Relaxed structures from a DFT study of Ni on Li's site in LiTaO3 (R3c)

They can include metastable forms and reference structures, such as a clean host or a free molecule. Learned potentials proposed many of the starting structures, and made any amorphous part.

A periodic cell (Li37NiO114Ta38, atomic moments summing to 1 μB), relaxed in r2SCAN with forces of up to 0.13 eV/Å left:
190
Lattice="7.706 10.3812 4.6005 12.8434 -1.483 -4.6005 -5.1374 11.8642 -4.6005" pbc="T T T"
Ni 7.765 10.372 -9.05
O 8.385 8.983 -7.542
O 6.147 10.541 -7.526
O 8.676 11.775 -7.361
Li 5.135 8.901 -6.857
Li 10.286 8.899 -6.855
Li 7.692 13.397 -6.826
Ta 10.275 5.938 -6.174
Ta 2.565 10.381 -6.172
Ta 7.708 10.415 -6.157
Ta 10.279 14.834 -6.176
O 12.201 3.016 -5.218
O 9.272 4.614 -5.219
O 6.788 5.731 -5.219
O 11.921 5.73 -5.217
O 4.498 7.472 -5.221
O 9.63 7.471 -5.219
O 1.567 9.062 -5.215
O 6.707 9.072 -5.214
O 11.838 9.064 -5.219
O -0.922 10.179 -5.219
O 4.218 10.182 -5.219
O 9.347 10.177 -5.199
O 1.923 11.917 -5.218
O 7.039 11.92 -5.186
O 12.197 11.92 -5.22
O 4.132 13.51 -5.217
O 9.273 13.529 -5.2
O 6.784 14.628 -5.217
O 11.926 14.633 -5.216
O 9.631 16.368 -5.218
O 11.825 17.961 -5.221
Li 10.277 2.973 -4.562
Li 2.572 7.42 -4.561
Li 7.707 7.423 -4.561
Li 12.84 7.419 -4.562
Li -0.009 11.873 -4.561
Li 10.273 11.873 -4.56
Li 7.708 16.317 -4.561
Li 12.843 16.324 -4.564
Li 5.125 11.871 -4.547
Ta 10.254 0.01 -3.884
Ta 7.703 4.455 -3.873
Ta 12.845 4.454 -3.877
Ta -0.006 8.906 -3.875
Ta 5.141 8.905 -3.875
Ta 10.273 8.904 -3.872
Ta -2.592 13.367 -3.858
Ta 2.563 13.351 -3.875
Ta 7.703 13.357 -3.864
Ta 12.842 13.354 -3.879
Ta 10.275 17.801 -3.879
Ta 15.418 17.799 -3.888
O 8.625 -0.198 -2.917
O 5.781 1.537 -2.915
O 10.92 1.532 -2.919
O 3.573 3.132 -2.918
O 8.709 3.129 -2.919
O 13.849 3.138 -2.914
O 6.058 4.249 -2.92
O 11.196 4.244 -2.92
O 3.214 5.987 -2.922
O 8.353 5.985 -2.918
O 13.485 5.987 -2.92
O 1.001 7.583 -2.919
O 6.142 7.581 -2.918
O 11.274 7.576 -2.915
O -1.65 8.698 -2.917
O 3.49 8.699 -2.92
O 8.628 8.696 -2.914
O 13.757 8.699 -2.92
O 0.64 10.438 -2.919
O 5.78 10.437 -2.915
O 10.921 10.434 -2.915
O 16.053 10.434 -2.922
O -1.579 12.032 -2.919
O 3.57 12.031 -2.917
O 8.707 12.033 -2.913
O 13.847 12.033 -2.914
O 0.916 13.148 -2.919
O 11.198 13.148 -2.918
O 16.335 13.147 -2.916
O 6.054 13.157 -2.905
O -1.906 14.9 -2.925
O 3.215 14.881 -2.919
O 8.349 14.889 -2.911
O 13.491 14.887 -2.922
O 1.003 16.481 -2.915
O 6.138 16.478 -2.915
O 11.282 16.483 -2.916
O 16.414 16.484 -2.916
O 3.488 17.595 -2.916
O 8.626 17.595 -2.917
O 13.778 17.61 -2.914
O 10.916 19.336 -2.919
Li 7.702 1.49 -2.256
Li -0.001 5.94 -2.261
Li 5.137 5.936 -2.263
Li 10.274 5.933 -2.261
Li 15.402 5.934 -2.26
Li 2.565 10.387 -2.265
Li 7.705 10.386 -2.259
Li 12.843 10.387 -2.26
Li 0.003 14.838 -2.263
Li 5.135 14.837 -2.255
Li 10.276 14.838 -2.263
Li 15.413 14.836 -2.262
Li 7.707 19.282 -2.263
Ta 0.009 2.973 -1.583
Ta 5.133 2.967 -1.569
Ta 10.273 2.965 -1.577
Ta 2.569 7.421 -1.579
Ta 7.706 7.418 -1.573
Ta 12.84 7.419 -1.575
Ta 17.961 7.414 -1.597
Ta -0.009 11.873 -1.58
Ta 5.136 11.869 -1.572
Ta 10.277 11.868 -1.575
Ta 15.41 11.868 -1.582
Ta 2.569 16.312 -1.578
Ta 7.708 16.321 -1.573
Ta 12.847 16.32 -1.578
Ta 5.142 20.756 -1.59
O 1.622 20.501 -0.654
O 1.938 0.062 -0.629
O 4.132 1.658 -0.606
O 1.652 2.766 -0.61
O 6.786 2.767 -0.617
O 4.492 4.507 -0.623
O 9.629 4.499 -0.619
O 1.566 6.098 -0.619
O 6.703 6.095 -0.619
O 11.84 6.095 -0.616
O 4.215 7.214 -0.623
O 9.354 7.212 -0.617
O 14.485 7.217 -0.615
O 1.92 8.954 -0.625
O 7.066 8.953 -0.62
O 12.199 8.953 -0.619
O 17.34 8.953 -0.619
O 4.131 10.548 -0.616
O 9.273 10.549 -0.618
O 14.415 10.547 -0.614
O 19.585 10.519 -0.615
O 1.641 11.665 -0.62
O 6.784 11.663 -0.616
O 11.926 11.666 -0.618
O 17.073 11.661 -0.627
O 4.493 13.4 -0.612
O 9.635 13.403 -0.62
O 14.773 13.398 -0.618
O 1.568 14.99 -0.618
O 6.707 14.997 -0.611
O 11.845 14.999 -0.617
O 4.219 16.109 -0.618
O 9.356 16.114 -0.616
O 1.932 17.836 -0.603
O 7.06 17.853 -0.618
O 4.135 19.435 -0.623
Li 2.572 4.458 0.042
Li 7.704 4.453 0.041
Li 5.137 8.903 0.029
Li 10.273 8.903 0.033
Li 15.412 8.899 0.038
Li 2.568 13.35 0.038
Li 7.71 13.351 0.036
Li 12.847 13.353 0.041
Li 5.138 17.798 0.04
Ta 5.132 5.933 0.721
Ta 10.271 5.93 0.722
Ta 2.557 10.386 0.717
Ta 7.704 10.387 0.729
Ta 12.842 10.387 0.725
Ta 5.139 14.835 0.725
Ta 10.279 14.836 0.722
O 3.488 5.739 1.684
O 5.775 7.471 1.663
O 10.922 7.465 1.675
O 3.556 9.058 1.674
O 8.71 9.06 1.676
O 13.846 9.065 1.684
O 6.05 10.182 1.673
O 11.197 10.181 1.681
O 8.359 11.92 1.675
O 6.141 13.51 1.688
O 8.63 14.631 1.683
O 5.781 16.368 1.683
Li 7.694 7.419 2.337
Li 5.128 11.861 2.317
Li 10.28 11.874 2.339

A periodic cell (Li37NiO114Ta38, charge +2, atomic moments summing to 1 μB), relaxed in r2SCAN:
190
Lattice="7.706 10.3812 4.6005 12.8434 -1.483 -4.6005 -5.1374 11.8642 -4.6005" pbc="T T T"
Ni 7.718 10.374 -8.918
O 6.25 10.503 -7.689
O 8.555 11.573 -7.685
O 8.367 8.941 -7.551
Li 5.137 8.878 -6.914
Li 10.297 8.89 -6.889
Li 7.692 13.348 -6.907
Ta 10.296 5.932 -6.18
Ta 2.574 10.365 -6.183
Ta 10.261 14.838 -6.186
Ta 7.721 10.352 -6.107
O 4.244 10.169 -5.257
O 7.049 11.9 -5.265
O 9.263 13.487 -5.259
O 12.208 3.004 -5.235
O 9.274 4.615 -5.23
O 6.788 5.718 -5.235
O 11.931 5.726 -5.228
O 4.497 7.464 -5.239
O 9.634 7.472 -5.244
O 6.715 9.032 -5.239
O 1.566 9.061 -5.229
O 11.84 9.058 -5.238
O -0.949 10.187 -5.226
O 9.375 10.203 -5.238
O 1.942 11.91 -5.239
O 12.206 11.915 -5.241
O 4.133 13.511 -5.234
O 6.788 14.617 -5.243
O 11.917 14.616 -5.24
O 9.638 16.362 -5.233
O 11.875 17.976 -5.224
Li 10.286 2.993 -4.587
Li 2.567 7.412 -4.578
Li 7.715 7.393 -4.567
Li 12.853 7.414 -4.575
Li 0.025 11.844 -4.588
Li 5.128 11.865 -4.575
Li 10.293 11.877 -4.566
Li 7.708 16.313 -4.58
Li 12.835 16.308 -4.586
Ta 10.223 0.073 -3.961
Ta -2.48 13.361 -3.959
Ta 7.72 4.448 -3.897
Ta 12.848 4.444 -3.884
Ta -0.004 8.895 -3.885
Ta 5.116 8.889 -3.878
Ta 10.295 8.881 -3.876
Ta 2.567 13.341 -3.892
Ta 7.71 13.36 -3.888
Ta 12.837 13.357 -3.9
Ta 15.415 17.725 -3.903
Ta 10.281 17.799 -3.884
O 8.67 -0.217 -2.93
O 5.781 1.53 -2.936
O 10.927 1.524 -2.944
O 3.577 3.135 -2.941
O 8.713 3.117 -2.94
O 13.852 3.113 -2.939
O 6.058 4.238 -2.928
O 11.196 4.236 -2.938
O 3.214 5.988 -2.936
O 8.349 5.975 -2.936
O 13.493 5.972 -2.926
O 0.998 7.58 -2.926
O 6.139 7.576 -2.936
O 11.286 7.566 -2.929
O -1.656 8.685 -2.938
O 3.479 8.696 -2.934
O 8.632 8.688 -2.945
O 13.767 8.687 -2.932
O 0.638 10.433 -2.941
O 5.779 10.427 -2.947
O 10.923 10.425 -2.937
O 16.055 10.431 -2.938
O -1.577 12.021 -2.947
O 3.569 12.026 -2.934
O 8.711 12.025 -2.946
O 13.846 12.021 -2.932
O 0.912 13.139 -2.944
O 6.062 13.136 -2.948
O 11.199 13.14 -2.939
O 16.333 13.138 -2.938
O -1.947 14.845 -2.937
O 3.208 14.884 -2.931
O 8.356 14.88 -2.941
O 13.493 14.881 -2.942
O 1.003 16.477 -2.931
O 6.147 16.473 -2.938
O 11.286 16.473 -2.939
O 16.408 16.465 -2.927
O 3.494 17.586 -2.942
O 8.637 17.593 -2.933
O 13.769 17.591 -2.948
O 10.927 19.334 -2.939
Li 7.706 1.476 -2.271
Li 0 5.932 -2.28
Li 5.137 5.936 -2.275
Li 10.276 5.927 -2.28
Li 15.422 5.93 -2.28
Li 2.564 10.383 -2.277
Li 7.706 10.378 -2.284
Li 12.839 10.373 -2.274
Li 0.002 14.831 -2.273
Li 5.141 14.827 -2.281
Li 10.279 14.829 -2.282
Li 15.411 14.816 -2.268
Li 7.711 19.281 -2.28
Ta 0.018 2.981 -1.618
Ta 5.155 2.99 -1.621
Ta 10.276 2.964 -1.591
Ta 2.567 7.406 -1.583
Ta 7.707 7.417 -1.593
Ta 12.859 7.411 -1.583
Ta 17.969 7.439 -1.611
Ta 0.002 11.863 -1.591
Ta 5.14 11.861 -1.596
Ta 10.275 11.863 -1.595
Ta 15.378 11.866 -1.621
Ta 2.576 16.305 -1.607
Ta 7.705 16.319 -1.59
Ta 12.846 16.311 -1.59
Ta 5.132 20.72 -1.621
O 4.113 1.594 -0.675
O 1.664 2.747 -0.66
O 17.329 8.968 -0.659
O 17.086 11.672 -0.657
O 1.912 17.889 -0.663
O 1.741 -0.007 -0.597
O 6.771 2.752 -0.632
O 4.496 4.483 -0.622
O 9.63 4.495 -0.636
O 1.564 6.089 -0.632
O 6.699 6.097 -0.632
O 11.846 6.092 -0.63
O 4.216 7.209 -0.622
O 9.356 7.203 -0.636
O 14.507 7.202 -0.637
O 1.93 8.945 -0.629
O 7.065 8.948 -0.645
O 12.206 8.94 -0.621
O 4.134 10.545 -0.633
O 9.273 10.541 -0.643
O 14.418 10.547 -0.623
O 19.597 10.498 -0.643
O 11.921 11.647 -0.632
O 1.647 11.659 -0.634
O 6.788 11.655 -0.646
O 4.504 13.4 -0.641
O 9.638 13.398 -0.638
O 14.775 13.39 -0.635
O 1.569 15.005 -0.63
O 6.705 14.998 -0.633
O 11.846 14.99 -0.636
O 4.21 16.116 -0.629
O 9.358 16.109 -0.64
O 7.068 17.855 -0.641
O 4.124 19.421 -0.648
O 1.713 20.734 -0.59
Li 7.7 4.448 0.015
Li 2.566 4.453 0.016
Li 5.145 8.903 0.011
Li 10.271 8.897 0.006
Li 15.408 8.891 0.022
Li 7.709 13.346 0.003
Li 12.843 13.34 0.011
Li 2.576 13.352 0.008
Li 5.154 17.788 0.021
Ta 5.143 5.939 0.716
Ta 10.274 5.916 0.693
Ta 2.564 10.386 0.7
Ta 7.71 10.384 0.696
Ta 12.837 10.379 0.715
Ta 5.137 14.831 0.708
Ta 10.28 14.84 0.696
O 8.713 9.049 1.643
O 6.058 10.176 1.647
O 8.355 11.921 1.64
O 3.493 5.711 1.669
O 5.796 7.468 1.694
O 10.91 7.461 1.676
O 3.585 9.07 1.68
O 13.859 9.066 1.672
O 11.186 10.181 1.694
O 6.143 13.507 1.67
O 8.632 14.628 1.662
O 5.778 16.364 1.669
Li 10.257 11.898 2.227
Li 7.738 7.412 2.261
Li 5.138 11.852 2.254

A periodic cell (Li37NiO114Ta38, charge +3), relaxed in r2SCAN with forces of up to 0.12 eV/Å left:
190
Lattice="7.706 10.3812 4.6005 12.8434 -1.483 -4.6005 -5.1374 11.8642 -4.6005" pbc="T T T"
Ni 7.708 10.381 -8.885
O 8.329 9.064 -7.695
O 6.256 10.502 -7.695
O 8.537 11.579 -7.696
Li 5.132 8.868 -6.913
Li 10.31 8.906 -6.907
Li 7.684 13.367 -6.92
Ta 10.299 5.947 -6.187
Ta 2.573 10.353 -6.187
Ta 10.251 14.842 -6.187
Ta 7.708 10.381 -6.084
O 9.624 7.494 -5.272
O 6.726 9.027 -5.259
O 4.25 10.168 -5.272
O 9.373 10.208 -5.261
O 7.027 11.909 -5.26
O 9.254 13.483 -5.27
O 12.207 2.97 -5.23
O 9.268 4.627 -5.248
O 6.788 5.717 -5.245
O 11.925 5.72 -5.234
O 4.5 7.467 -5.25
O 1.564 9.061 -5.232
O 11.837 9.06 -5.25
O -0.959 10.193 -5.23
O 1.945 11.908 -5.25
O 12.209 11.917 -5.246
O 4.129 13.511 -5.244
O 6.788 14.618 -5.249
O 11.912 14.609 -5.25
O 9.637 16.364 -5.234
O 11.879 17.982 -5.229
Li 10.285 3.005 -4.6
Li 2.567 7.41 -4.583
Li 7.716 7.39 -4.571
Li 12.85 7.413 -4.584
Li 0.033 11.836 -4.601
Li 5.115 11.869 -4.57
Li 10.295 11.882 -4.57
Li 7.707 16.317 -4.583
Li 12.808 16.299 -4.6
Ta 10.207 0.084 -3.981
Ta -2.46 13.364 -3.98
Ta 15.375 17.695 -3.98
Ta 12.848 4.443 -3.887
Ta 7.729 4.45 -3.908
Ta -0.005 8.898 -3.887
Ta 5.111 8.889 -3.883
Ta 10.298 8.878 -3.882
Ta 2.561 13.327 -3.908
Ta 7.713 13.375 -3.883
Ta 12.832 13.364 -3.908
Ta 10.28 17.801 -3.887
O 10.932 1.518 -2.959
O 8.715 3.115 -2.955
O 8.632 8.689 -2.957
O 5.78 10.427 -2.957
O -1.581 12.021 -2.957
O 8.711 12.029 -2.956
O 0.911 13.142 -2.956
O 13.496 14.888 -2.956
O 13.772 17.605 -2.959
O 8.679 -0.215 -2.936
O 5.78 1.531 -2.94
O 3.579 3.136 -2.947
O 13.853 3.112 -2.946
O 6.061 4.242 -2.936
O 11.193 4.231 -2.949
O 3.211 5.987 -2.94
O 8.352 5.977 -2.944
O 13.488 5.968 -2.932
O 0.994 7.583 -2.93
O 6.141 7.578 -2.948
O 11.283 7.564 -2.938
O -1.66 8.694 -2.947
O 3.479 8.694 -2.939
O 13.763 8.685 -2.94
O 0.639 10.439 -2.95
O 10.919 10.427 -2.95
O 16.047 10.43 -2.949
O 3.57 12.026 -2.942
O 13.848 12.025 -2.935
O 6.063 13.14 -2.95
O 11.2 13.142 -2.943
O 16.336 13.138 -2.94
O -1.956 14.839 -2.937
O 3.214 14.878 -2.937
O 8.359 14.888 -2.94
O 1.006 16.476 -2.939
O 6.149 16.474 -2.939
O 11.291 16.475 -2.948
O 16.399 16.522 -2.935
O 3.497 17.58 -2.949
O 8.64 17.595 -2.932
O 10.93 19.339 -2.948
Li 7.704 1.48 -2.276
Li -0.005 5.931 -2.288
Li 5.138 5.944 -2.281
Li 10.277 5.925 -2.288
Li 15.416 5.925 -2.288
Li 2.564 10.382 -2.287
Li 7.707 10.38 -2.291
Li 12.834 10.373 -2.281
Li 0.001 14.832 -2.276
Li 5.15 14.823 -2.282
Li 10.28 14.833 -2.287
Li 15.416 14.828 -2.276
Li 7.711 19.284 -2.288
Ta 0.042 2.978 -1.638
Ta 5.164 3.004 -1.636
Ta 10.275 2.96 -1.6
Ta 2.562 7.403 -1.587
Ta 7.709 7.418 -1.603
Ta 12.859 7.412 -1.587
Ta 17.951 7.442 -1.637
Ta -0.001 11.868 -1.6
Ta 5.142 11.86 -1.603
Ta 10.272 11.863 -1.603
Ta 15.368 11.865 -1.636
Ta 2.591 16.272 -1.636
Ta 7.703 16.326 -1.587
Ta 12.851 16.314 -1.601
Ta 5.13 20.72 -1.637
O 4.115 1.588 -0.685
O 1.675 2.75 -0.671
O 7.066 8.947 -0.655
O 17.333 8.973 -0.67
O 9.272 10.541 -0.654
O 6.788 11.655 -0.655
O 17.119 11.667 -0.685
O 1.89 17.889 -0.686
O 4.117 19.421 -0.669
O 1.705 -0.003 -0.589
O 6.771 2.752 -0.639
O 4.495 4.481 -0.624
O 9.632 4.492 -0.642
O 1.553 6.085 -0.644
O 6.695 6.102 -0.639
O 11.844 6.093 -0.633
O 4.209 7.207 -0.624
O 9.354 7.201 -0.64
O 14.508 7.199 -0.646
O 1.928 8.945 -0.634
O 12.208 8.939 -0.624
O 19.703 10.375 -0.589
O 4.132 10.546 -0.639
O 14.426 10.549 -0.623
O 11.921 11.643 -0.64
O 1.646 11.661 -0.642
O 4.51 13.399 -0.64
O 9.64 13.398 -0.641
O 14.784 13.386 -0.639
O 1.57 15.007 -0.638
O 6.709 14.999 -0.623
O 11.848 14.992 -0.641
O 4.205 16.114 -0.624
O 9.354 16.107 -0.634
O 7.066 17.862 -0.646
O 1.717 20.772 -0.589
Li 2.565 4.463 0.012
Li 7.698 4.452 -0.001
Li 5.145 8.904 -0.009
Li 10.267 8.897 -0.009
Li 15.403 8.885 0.012
Li 7.712 13.338 -0.009
Li 12.846 13.335 -0.001
Li 2.58 13.352 -0.001
Li 5.155 17.792 0.012
Ta 5.142 5.938 0.711
Ta 10.276 5.912 0.683
Ta 2.553 10.39 0.683
Ta 7.708 10.38 0.682
Ta 12.836 10.38 0.711
Ta 5.143 14.823 0.711
Ta 10.292 14.84 0.683
O 8.712 9.05 1.631
O 6.053 10.177 1.63
O 8.357 11.917 1.629
O 3.492 5.704 1.666
O 5.799 7.467 1.692
O 10.906 7.463 1.675
O 3.581 9.072 1.677
O 13.866 9.07 1.667
O 11.186 10.187 1.693
O 6.137 13.492 1.694
O 8.636 14.61 1.675
O 5.764 16.372 1.665
Li 7.746 7.404 2.188
Li 5.112 11.834 2.188
Li 10.266 11.904 2.193

A periodic cell (Li15NiO48Ta16, charge -1), relaxed in r2SCAN with forces of up to 0.20 eV/Å left:
80
Lattice="5.1374 -8.8982 0 -5.1374 -8.8982 0 -5.1374 -2.9661 -9.201" pbc="T T T"
Li -2.556 -16.286 -9.152
Li -5.169 -11.873 -9.161
Li -2.557 -7.437 -9.159
Ta -5.161 -14.827 -8.501
Ta -2.559 -10.413 -8.466
Ta -5.123 -5.899 -8.468
Ta -7.732 -10.36 -8.448
O -4.125 -16.134 -7.52
O -6.793 -15.052 -7.522
O -1.639 -15.014 -7.519
O -4.513 -13.296 -7.53
O -6.721 -11.698 -7.509
O -4.219 -10.585 -7.515
O -1.92 -8.86 -7.524
O -7.04 -8.829 -7.517
O -4.146 -7.252 -7.511
O -4.454 -4.425 -7.456
O -4.198 -19.43 -7.433
O -1.609 -11.714 -7.446
Li -2.6 -13.357 -6.84
Li -5.137 -8.894 -6.823
Li -0.003 -8.861 -6.838
Li -2.544 -4.459 -6.835
Ta -2.564 -16.316 -6.176
Ta -5.14 -11.858 -6.175
Ta -0.001 -11.865 -6.2
Ta -2.584 -7.428 -6.178
O -3.588 -17.623 -5.22
O -3.207 -14.78 -5.22
O -6.146 -13.186 -5.219
O -0.986 -13.191 -5.197
O -3.491 -12.094 -5.228
O -5.774 -10.33 -5.218
O -0.654 -10.339 -5.204
O -3.584 -8.734 -5.217
O -6.068 -7.637 -5.202
O -0.93 -7.62 -5.218
O -3.199 -5.877 -5.226
O -3.5 -3.161 -5.19
Li -2.563 -19.259 -4.58
Li -2.59 -10.392 -4.585
Li -5.125 -5.951 -4.577
Li 0.002 -5.929 -4.546
Ta -2.553 -13.352 -3.877
Ta -0.024 -8.907 -3.882
Ta -2.582 -4.442 -3.878
Ta -5.138 -8.905 -3.804
O -4.108 -10.35 -3.052
O -1.734 -17.992 -2.994
O -4.419 -7.292 -3.02
O -1.559 -14.685 -2.914
O -4.201 -13.564 -2.915
O 0.926 -13.54 -2.897
O -1.908 -11.832 -2.912
O 0.972 -10.225 -2.904
O -1.671 -9.106 -2.935
O 0.625 -7.372 -2.913
O -1.561 -5.754 -2.906
O -1.923 -2.911 -2.925
Li -2.51 -7.395 -2.266
Li 2.53 -7.392 -2.27
Li -0.019 -3.021 -2.279
Li -0.017 -11.869 -2.248
Ta 0.023 -14.869 -1.589
Ta -2.633 -10.396 -1.61
Ta 2.548 -10.374 -1.602
Ta 0.006 -5.929 -1.557
Ni -5.001 -8.922 -0.929
O -1.039 -16.203 -0.658
O -3.112 -8.755 -0.675
O -0.91 -1.701 -0.662
O -0.63 -13.338 -0.606
O -3.567 -11.739 -0.607
O 1.562 -11.692 -0.62
O -0.963 -10.609 -0.61
O 1.911 -8.855 -0.609
O -0.981 -7.233 -0.586
O -3.478 -6.11 -0.592
O 1.657 -6.14 -0.608
O -0.642 -4.388 -0.617

A periodic cell (Li15NiO48Ta16, charge -1), relaxed in r2SCAN with forces of up to 0.17 eV/Å left:
80
Lattice="5.1374 -8.8982 0 -5.1374 -8.8982 0 -5.1374 -2.9661 -9.201" pbc="T T T"
Li -5.144 -11.864 -9.163
Li -7.68 -7.404 -9.156
Li -2.574 -7.43 -9.165
Ta -5.145 -14.841 -8.493
Ni -0.288 -11.207 -8.55
Ta -7.697 -10.384 -8.515
Ta -2.562 -10.397 -8.513
Ta -5.128 -5.894 -8.47
O -4.133 -16.153 -7.518
O -6.786 -15.048 -7.523
O -1.641 -15.034 -7.514
O -4.511 -13.312 -7.521
O -6.703 -11.713 -7.526
O -4.242 -10.594 -7.507
O -7.029 -8.825 -7.537
O -1.942 -8.849 -7.52
O -4.14 -7.26 -7.519
O -4.09 -19.381 -7.358
O -1.72 -11.832 -7.412
O -4.44 -4.454 -7.445
Li -5.129 -8.901 -6.903
Li -2.63 -13.428 -6.827
Li -0.024 -8.857 -6.811
Li -2.543 -4.449 -6.841
Ta -2.549 -16.342 -6.2
Ta -0.026 -11.874 -6.173
Ta -5.135 -11.843 -6.203
Ta -2.582 -7.435 -6.192
O -3.562 -17.63 -5.21
O -3.205 -14.786 -5.24
O -6.141 -13.197 -5.231
O -0.991 -13.215 -5.171
O -3.506 -12.074 -5.211
O -5.794 -10.333 -5.211
O -0.658 -10.327 -5.22
O -3.574 -8.752 -5.215
O -6.053 -7.623 -5.207
O -0.919 -7.63 -5.232
O -3.206 -5.902 -5.212
O -3.489 -3.188 -5.189
Li 0.005 -14.83 -4.582
Li -2.564 -10.388 -4.566
Li 2.553 -10.393 -4.569
Li 0.008 -5.938 -4.572
Ta -2.564 -13.35 -3.898
Ta -5.142 -8.906 -3.875
Ta 0.002 -8.901 -3.879
Ta -2.553 -4.438 -3.906
O -1.648 -18.001 -2.915
O -1.553 -14.661 -2.942
O -4.215 -13.555 -2.921
O 0.932 -13.543 -2.921
O -1.926 -11.812 -2.929
O -4.139 -10.229 -2.916
O 1.003 -10.226 -2.927
O -1.646 -9.108 -2.932
O -4.471 -7.369 -2.928
O 0.652 -7.367 -2.929
O -1.567 -5.777 -2.922
O -1.912 -2.917 -2.925
Li -2.557 -16.294 -2.271
Li -0.004 -11.852 -2.275
Li -2.541 -7.424 -2.278
Li -0.002 -2.975 -2.25
Ta 0.031 -14.803 -1.627
Ta -2.574 -10.387 -1.585
Ta 2.579 -10.393 -1.575
Ta -0.003 -5.914 -1.579
O -1.103 -16.084 -0.763
O -3.131 -8.828 -0.654
O -0.645 -13.298 -0.631
O -3.571 -11.703 -0.61
O 1.561 -11.714 -0.624
O -0.918 -10.598 -0.626
O 1.903 -8.861 -0.627
O -0.977 -7.252 -0.621
O -3.474 -6.107 -0.61
O 1.619 -6.124 -0.601
O -0.64 -4.395 -0.62
O -0.948 -1.734 -0.613

A periodic cell (Li15NiO48Ta16, charge +2, atomic moments summing to 1 μB), relaxed in r2SCAN with forces of up to 0.37 eV/Å left:
80
Lattice="5.1374 -8.8982 0 -5.1374 -8.8982 0 -5.1374 -2.9661 -9.201" pbc="T T T"
Li -5.141 -11.801 -9.166
Li -2.618 -7.455 -9.178
Li -7.647 -7.428 -9.178
Ta -5.144 -14.824 -8.465
Ta -7.778 -10.367 -8.464
Ta -2.53 -10.436 -8.464
Ta -5.122 -5.878 -8.456
O -4.158 -16.146 -7.481
O -6.785 -15.027 -7.487
O -1.643 -15.026 -7.517
O -4.506 -13.306 -7.483
O -6.722 -11.68 -7.53
O -4.207 -10.603 -7.519
O -1.913 -8.866 -7.539
O -7.088 -8.833 -7.519
O -4.123 -7.252 -7.507
O -4.205 -19.439 -7.42
O -1.605 -11.716 -7.42
O -4.457 -4.435 -7.42
Li -5.14 -8.889 -7.312
Li -2.564 -13.354 -6.838
Li -0.026 -8.908 -6.834
Li -2.559 -4.415 -6.833
Ta -2.615 -16.297 -6.214
Ta -5.139 -11.868 -6.205
Ta 0.001 -11.871 -6.194
Ta -2.546 -7.389 -6.218
O -3.53 -17.603 -5.175
O -3.218 -14.755 -5.219
O -6.157 -13.185 -5.226
O -1.027 -13.144 -5.162
O -3.54 -12.042 -5.179
O -5.841 -10.332 -5.177
O -0.59 -10.328 -5.173
O -3.51 -8.8 -5.197
O -0.914 -7.632 -5.215
O -6.053 -7.547 -5.206
O -3.201 -5.931 -5.178
O -3.505 -3.207 -5.176
Li -2.458 -10.44 -4.658
Li 2.474 -10.424 -4.651
Li 0.01 -14.721 -4.611
Li -0.012 -5.93 -4.533
Ta -5.116 -8.844 -4.154
Ta -2.607 -13.369 -3.881
Ta -0.014 -8.865 -3.879
Ta -2.529 -4.444 -3.886
O -1.58 -14.638 -2.879
O -4.23 -13.55 -2.891
O 0.921 -13.571 -2.913
O -2.002 -11.758 -2.924
O 1.072 -10.178 -2.916
O -1.632 -9.1 -2.876
O -4.498 -7.418 -2.869
O 0.651 -7.35 -2.911
O -1.552 -5.766 -2.9
O -1.928 -2.918 -2.892
O -1.472 -17.922 -2.711
O -4.273 -10.09 -2.715
Li -0.004 -11.84 -2.477
Li -2.538 -7.392 -2.297
Li 2.544 -7.373 -2.249
Li -0.022 -3.006 -2.236
Ta 0.026 -14.742 -1.605
Ta -2.517 -10.425 -1.575
Ta 2.509 -10.425 -1.56
Ta -0.001 -5.945 -1.554
Ni -5.136 -8.888 -1.48
O -0.903 -16.286 -0.655
O -3.382 -8.83 -0.656
O -0.684 -13.301 -0.588
O -3.539 -11.685 -0.571
O 1.563 -11.74 -0.582
O -0.917 -10.545 -0.572
O 1.923 -8.886 -0.578
O -1.047 -7.251 -0.607
O 1.666 -6.189 -0.61
O -3.516 -6.104 -0.588
O -0.601 -4.399 -0.586
O -0.898 -1.656 -0.613
